Simulation summary

LuAP (LuAlO3) (Imma) by DFT-PBEsol => computed Eg 4.47 eV
lead metavanadate (PbV2O6) (Pnma), +1.2% shear strain between [001] and [010] by hybrid DFT (HSE06) => computed min. direct gap 3.253 eV; vs observed: unstrained PbV2O6 (Pnma): band gap = 2.6 eV
L12 Ni3Pt (Pm-3m) by DFT (LDA) => V/N 11.3 Å^3/atom
ordered W0.5Mo0.5SSe (P3m1) by rev-vdW-DF2 (remark: without LO-TO splitting) => maximum zone-center phonon frequency (no LO-TO splitting) 433 cm⁻¹
löllingite (iron diarsenide) by DFT-PBEsol => ΔEf -0.34 eV per atom; vs observed: formation enthalpy = -44 kJ/mol (orthorhombic)
orthorhombic platinum silicide (Pnma), +1% uniaxial strain along [010] by MACE-MPA-0 (machine-learned potential) => strain energy 0.668 meV atom⁻¹, uniaxial tensile stress (negative in compression) 1.406 GPa
GeSc2Te4, two-dimensional crystal by MACE-MPA-0 (machine-learned potential) (remark: without LO-TO splitting) => maximum zone-center phonon frequency (no LO-TO splitting) 225 cm⁻¹
willemite-II Si3N4 (I-43d) by DFT (r2SCAN) (remark: doubtful: it includes the strain energy of another functional's geometry) => energy difference ΔE with respect to the P63/m phase 97.56 meV atom⁻¹
Sr2ZrRuO6 (Pmna) by SevenNet-l3i5 (machine-learned potential) => ΔEf -2.48 eV per atom
InGaCdO4 (R3m) by DFT-PBE (remark: without LO-TO splitting) => maximum zone-center phonon frequency (no LO-TO splitting) 580 cm⁻¹
NbWS2Te2 (P3m1), +3% uniaxial strain along [11-20] by optB86b-vdW => electronic density of states near the Fermi level (within about 0.2 eV) 0.646 states/eV per atom
Pt6GeSi2 (P31m), at 4 GPa by DFT-PBEsol => V/N 14.5 Å^3/atom
ordered GaSb0.25As0.75 (P-43m) by GFN1-xTB (tight binding) => frequency of the lowest Γ-point optical mode (negative values denote imaginary frequencies) 48.26 cm⁻¹
ordered ZnS0.4Se0.4Te0.2 (I-4m2) by PBE+D3(BJ) => ΔEf -0.71 eV per atom
Hg3SSeTe (P3m1) by DFT-PBE => bulk modulus K 40 GPa
In2GaS3 (P-3m1) by DFT-PBE (remark: doubtful) => electronic density of states near the Fermi level (within about 0.2 eV) 0.364 states/eV per atom
In2PAs (P-4m2), +1.6% biaxial strain in the (110) plane, other dimensions held by GFN1-xTB (tight binding) => strain energy 5.345 meV atom⁻¹, mean in-plane normal stress in the tension-positive convention 1.908 GPa
Ga3AlN4 (Cm), Cm order with 33% unlike pairs by DFT-PBE => V/N 11.5 Å^3/atom
α-germanium nitride, -1% biaxial strain in the (10-10) plane by DFT (r2SCAN) => average electron effective mass 0.26 mₑ
Mg6ZnO7 (C2/m) by DFT-PBEsol => ΔEf -2.62 eV per atom
NbWS4, two-dimensional crystal, +2% biaxial strain in its plane by DFT (LDA) => electronic density of states near the Fermi level (within about 0.2 eV) 0.420 states/eV per atom
WMoSe4, sheet, +4% biaxial strain in its plane by DFT-PBE => electron affinity χ 4.30 eV
RbGaCuAs2 (P-4m2), at 6 GPa by DFT (LDA) => ΔV/V0 -10.91 %
MoNbCN (R3m), at 9 GPa by MACE-MPA-0 (machine-learned potential) => V/N 10.4 Å^3/atom